Calculations on SnGe3 (P-3m1, No. 164) (+0.8% isotropic strain within the (0001) plane) with DFT-PBEsol (remark: without LO-TO splitting) yield a maximum zone-center phonon frequency (no LO-TO splitting) of 267 1/cm.

Calculations on TiPt3Si4 (Pm, No. 6) (+3% isotropic strain within the (001) plane) with DFT-PBEsol (remark: doubtful: the average over energy may be far from the value at the Fermi level itself, and can even change the other way) yield a DOS near EF (about ±0.2 eV) of 0.569 states/eV per atom.

Calculations on Zn3InPAs2 (P-6m2, No. 187) with PET-OMAD-S (machine-learned potential) yield a volume of 20.4 A^3/atom.

Calculations on Li2PBiO6 (R3) with DFT-PBEsol yield a volume of 10.3 A^3/atom.

Experimentally, GaTe (C2/m) has a formation enthalpy of -78 kJ/mol (298 K, calorimetry). With PBE+D3(BJ), we obtain for ε-gallium monotelluride (P-6m2, No. 187) a heat of formation of -0.30 eV/atom.

Calculations on LaTi2RuO6 (Cm) with DFT-PBEsol yield a magnetic moment per atom of 0.30 μB per atom.

With vdW-DF2, we obtain for Zr2Mo5CrN8 (P2/m, No. 10) a DOS near EF (about ±0.4 eV) of 0.544 states/eV per atom.

Experiment gives unstrained Fe3NiN (Pm-3m) a saturation moment per atom of 1.43 μB (powder). With DFT (LDA), we obtain for antiperovskite Fe3NiN ([110] axis strained uniaxially by +0.75%) a magnetic moment per atom of 1.23 μB per atom.

As measured, Li3Sb (Fm-3m) has a smallest direct gap of 3.1 eV (film, optical). Calculations on hexagonal trilithium antimonide (P6_3/mmc, No. 194) with hybrid DFT (HSE06) yield a calculated direct gap Eg,dir of 2.506 eV.

Calculations on a nanosheet of MgCuCl4 with DFT-PBE yield a mean nearest-neighbor separation of 2.419 Å, an out-of-plane distance between the outermost atoms of 2.766 Å, a cell length a of 3.663 Å, a lattice constant b of 6.125 Å and an average distance from the Cu site to its 6 nearest neighbors of 2.469 Å.

With PET-OMat-S (machine-learned potential), we obtain for BaMgTe2O7 (Ama2, No. 40) (+3% [100] uniaxial strain, lateral dimensions fixed) an energy difference ΔE with respect to the unstrained lattice of 7.899 meV atom⁻¹ and a uniaxial stress (+ tensile, − compressive) of 5.564 GPa.

Experiment gives Nb6C5 (phase not stated) a band gap of 0 eV (a metal, no gap). Calculations on monoclinic Nb6C5 with revPBE yield a calculated energy band gap of 0.00 eV.